Formula; Symmetry; Case; Theory; Remark; Result; measured
CdHgS2; #122; (100) in-plane biaxial strain of +1.5%; r2SCAN-L; -; "strain energy Es 1.177 meV per atom; average in-plane stress (tensile positive) 0.545 GPa"; -
Si2Ti2V; #127; uniaxial strain ε = +0.5% along [110]; r2SCAN meta-GGA; without LO-TO splitting; ω_max(Γ) 491 cm^-1; -
GeSi; #95; -; GLLB-SC; -; calculated band gap 0.71 eV; Si0.5Ge0.5 (alloy, amorphous): optical gap = 1.45 eV (film, hydrogenated a-Si,Ge:H, about 50 at.% Ge, glow discharge, Tauc plot)
Ca3AsBrCl2; P4/mmm; -; DFT (PBEsol); -; CBM effective mass 0.37 m_0; -
BaNiO3; #186; uniaxial strain ε = +0.8% along [1-100]; r2SCAN meta-GGA; doubtful; "strain energy Es 0.375 meV per atom; uniaxial stress (+ tensile, − compressive) 1.132 GPa"; -
Cu2O; Cmcm; -; PET-OMat-S (machine-learned potential); -; V/N 13.4 A^3/atom; Cu2O (Pn-3m): volume = 12.97 Å³/atom (diffraction)
MgCd3Zn2Se6; P3m1; +2.4% biaxial strain in the (11-20) plane, other dimensions held; DFT (PBEsol); without LO-TO splitting; ω_max(Γ) 285 cm^-1; -
Ir3RuSc6Tl2; #107; -; r2SCAN meta-GGA; -; "near-Fermi-level density of states (DOS, window half-width ≈ 0.4 eV) 0.368 states/eV per atom; maximum zone-centre vibrational frequency of the computational cell 320.9 cm^-1; ΔH_mix relative to Sc3Ru2Tl (P4/mmm) and Sc3Ir2Tl (P4/mmm) -11.10 meV per atom"; -
BaS3Ti; #99; -; WC; -; V/N 21.7 A^3/atom; BaS3Ti (P63/mmc): volume = 22.92 Å³/atom (diffraction)
Br6GaRh; #5; -; rVV10; -; K0 23 GPa; -
BaGeMgSe4; #125; -; r2SCAN meta-GGA; -; hole conductivity effective mass (directional harmonic mean) 0.780 m_0; -
Al4PAsSb2; R3m; -; HSE06 hybrid DFT; -; E_f -0.42 eV per atom; -
F6InNaRb2; #87; (110) in-plane biaxial strain of +3.6%; DFT (PBEsol); -; static εr 10.4; -
LuNa2GaS4; I-4; -; PET-OMat-S (machine-learned potential); -; lowest zone-centre optic mode frequency (negative when imaginary) 82.58 cm^-1; -
AlAsPTl; #115; -; rMS-RPBEl; -; E_f -0.18 eV per atom; -
Zn2AlBiO6; R3; -3% biaxial strain in the (11-20) plane; r2SCAN meta-GGA; -; static εr 14.3; -
BaCuSrZn; #160; in the BaSrPtZn lattice; r2SCAN+D3(BJ)-ATM; doubtful; average Fermi velocity 3.790 10⁵ m/s; -
Br5I3O2W2; #1; -; r2SCAN+rVV10; -; "density ρ 5.776 g/cm³; average distance from each atom to its closest neighbor 2.292 Å; lattice parameter a 6.896 Å; length of lattice vector b 6.955 Å; length of lattice vector c 7.638 Å; mean nearest-neighbour (NN) separation for bromine 2.469 Å"; -
InNTi3; #221; uniaxial strain ε = +4.5% along [001]; SCAN; -; V/N 14.7 A^3/atom; -
Ag5Pt; #65; -; r2SCAN+rVV10; -; near-Fermi-level density of states (DOS, window half-width ≈ 0.2 eV) 0.248 states/eV per atom; -
FeRh4RuTi6; #139; -; DFT-LDA; -; near-Fermi-level density of states (DOS, window half-width ≈ 0.4 eV) 0.978 states/eV per atom; -
CsF6FrPb2; #225; -; HSE06 hybrid DFT; -; V/N 23.2 A^3/atom; -
Au6Ca2LiMg3; #65; -; DFT (PBEsol); doubtful: it relaxed to a cell whose proportions differ from the given one's by over 8%; V/N 19.0 A^3/atom; -
AsAuBa2; #166; -; DFT (PBEsol); -; V/N 36.0 A^3/atom; -
AgCuY; #12; -; r2SCAN+rVV10; -; E_f -0.28 eV per atom; -
Cl4Cu2Zn; #121; -; r2SCAN meta-GGA; -; Debye temperature ΘD from the average sound velocity 196.2 K; -
O5Ru2; #12; -; PET-OMat-S (machine-learned potential); -; lowest zone-centre optic mode frequency (negative when imaginary) 159.1 cm^-1; -
Cr2MoFe6Si3; Immm; -; DFT (PBEsol); -; V/N 10.9 A^3/atom; -
As2CaRhRu; #119; -; DFT (PBEsol); -; electron-phonon resistivity at 300 K 35.6 μΩ-cm; -
GaInSe3; #11; -; HSE06+D3(BJ); -; calculated band gap 1.22 eV; -
Te8Ti3Zr; #166; uniaxial strain ε = -0.5% along [1-100]; r2SCAN+D3(BJ); -; V/N 28.9 A^3/atom; -
CuNi2Ta; #119; -; EAM (force field); -; K0 198 GPa; -